DFT results

With DFT-PBE, we obtain for monoclinic Y₂Sc₃AlN₆ (No. 12) a volume of 12.1 Å³/atom.
With DFT-PBE, we obtain for monoclinic Ga₂AlSb₃ (No. 9) a density of 4.913 g/cm³, a mean distance to the nearest neighbour of 2.688 Å, a lattice constant a of 7.607 Å, a lattice constant b of 13.18 Å, a lattice constant c of 7.607 Å and a β of the conventional cell of 109.5 °.
Calculations on ZnTe (-1.5% axial strain in the [110] direction) with PBE0 yield a calculated band gap of 2.57 eV. Experimentally, unstrained ZnTe (zinc blende, F-43m) has a band gap of 2.25 eV.
With DFT (LDA), we obtain for a two-dimensional structure of MoReS₄ (ε_biax = +1.5% in plane) a density of states within about 0.2 eV of the Fermi level of 0.525 states/eV per atom, an energy relative to the unstrained cell of 4.759 meV/atom and a mean in-plane stress, positive in tension of 1.642 N/m.
Calculations on tetragonal KLaTi₂O₆ (No. 121) (+2% axial strain in the [001] direction) with GW (G₀W₀@PBEsol) yield a calculated smallest direct gap of 3.543 eV.
Calculations on SbNbBi2Br2 (P-6m2) with PBE+D3(BJ) yield an energy of formation of -0.12 eV/atom.
With revTPSS, we obtain for ScIn2GaN4 (C2/m) (remark: doubtful) a hole mass (harmonic mean over directions) of 0.634 m_e.
With HSEsol, we obtain for trigonal Y₃ScO₆ (No. 156) (using the La₃ScO₆ cell parameters) a calculated band gap of 4.86 eV.
Calculations on reidite (ZrSiO₄) (-2% biaxial strain parallel to (100)) with DFT-PBEsol yield a volume of 9.6 Å³/atom. In experiments on unstrained ZrSiO4 (I41/a), the volume is 9.81 Å³/atom (diffraction).
Calculations on orthorhombic HfNbTi₂Si₄ (No. 47) with DFT-PBEsol yield a volume of 15.3 Å³/atom.
Calculations on rhombohedral NaLiSbNbS₆ (No. 146) with DFT-PBEsol yield a mean electron mass of 0.32 m_e.
With revPBE, we obtain for monoclinic RuCo₂NiSi₈ (No. 12) a volume of 13.8 Å³/atom.
Calculations on triclinic Al₂Ge₄O₁₁ (No. 2) with MACE-MPA-0+D3(BJ) (machine-learned potential) yield an energy of formation of -2.21 eV/atom.
Calculations on cubic BaSrTi₂O₆ (No. 225) with GLLB-SC yield a calculated smallest direct gap of 3.930 eV. When BaSrTi2O6 (alloy, Pm-3m) is measured, the smallest direct gap is 3.96 eV (film, optical transmittance).
Calculations on MnVBi2Br2 (Pm) with revPBE (remark: not the ground state; doubtful: it includes the strain energy of another functional's geometry) yield an energy of formation of -0.09 eV/atom.
Calculations on CaGa4O7 (C2/c) (-3% uniaxial strain along [001]) with DFT-PBE yield an energy relative to the unstrained cell of 5.791 meV/atom and a uniaxial stress, positive in tension of -4.158 GPa.
With AM05, we obtain for GeSc2SeTe3 (Imm2) (at 3 GPa) a volume of 25.7 Å³/atom.
Calculations on BaSb2O6 (P-31m) with GLLB-SC (remark: doubtful) yield a hole mass (harmonic mean over directions) of 2.398 m_e.
Calculations on trigonal CdPbTe₂ (No. 156) with SevenNet-l3i5 (machine-learned potential) yield a lowest optical phonon at the zone centre (negative if imaginary) of 14.15 cm⁻¹.
Calculations on cubic double perovskite Sr₂GaTaO₆ with PET-OMat-S (machine-learned potential) yield a shear modulus (Hill average) of 86.68 GPa, a Young's modulus (Hill average) of 220.5 GPa, an elastic constant C11 of 261.4 GPa, an elastic constant C12 of 110.9 GPa, an elastic constant C44 of 95.27 GPa and a Poisson's ratio (Hill average) of 0.272.
With SCAN, we obtain for KPd2O3 (R-3m) (+1% biaxial strain in the (0001) plane) a calculated smallest direct gap of 0.768 eV.
Calculations on wurtzite SiGe (No. 186) with GW (G₀W₀@PBE) yield a calculated smallest direct gap of 0.944 eV.
Calculations on rhombohedral InGaS₃ (No. 161) (+0.8% biaxial strain parallel to (0001)) with DFT-PBE (remark: doubtful: the gap is so narrow that the bands may be crossed or inverted) yield a calculated smallest direct gap of 0.241 eV. In experiments on unstrained InGaS3 (P61), the band gap is 2.73 eV (imaging spectroscopic ellipsometry).
Calculations on double perovskite Ba₂CaOsO₆ (+2.25% biaxial strain parallel to (111)) with DFT (LDA) yield a density of states within about 0.2 eV of the Fermi level of 0.684 states/eV per atom, a spin polarisation near the Fermi level of 19.30 % and a largest spin moment on one atom of 0.339 μB.